Calculated properties

According to PET-OMAD-S (machine-learned potential), Hg4SSe3 (P3m1) has an average volume per atom of 27.9 Å³/atom. According to PBE, WCrO6 (P4mm) has an average volume per atom of 13.9 Å³/atom. At the PBEsol level, 4H-SiC (P63mc) shows an average volume per atom of 10.4 Å³/atom. As measured, SiC (R3m) has a volume of 10.33 Å³/atom (diffraction). According to PBEsol, cuprostibite (Cu2Sb) (under uniaxial strain of -1% in the [110] direction) has an average volume per atom of 15.7 Å³/atom. When unstrained Cu2Sb (P4/nmm) is measured, the volume is 16.28 Å³/atom (diffraction). At the PET-OMAD-S (machine-learned potential) level, tetragonal Ti2NbW3Al10 (P4mm, no. 99) ((110)-plane biaxial strain: -1.5%) shows an average volume per atom of 14.9 Å³/atom. According to SevenNet-0+D3(BJ) (machine-learned potential), tetragonal ZnSnO2 (P4mm, no. 99) (remark: doubtful: it relaxed to a cell whose proportions differ from the given one's by over 8%) has an average volume per atom of 15.1 Å³/atom. According to PBE, hexagonal Ta2RuN3 (P-62m, no. 189) has an average volume per atom of 11.2 Å³/atom. At the LAK level, rock salt CdS (Fm-3m, no. 225) shows an average volume per atom of 21.4 Å³/atom. When CdS (F-43m) is measured, the volume is 24.81 Å³/atom (diffraction).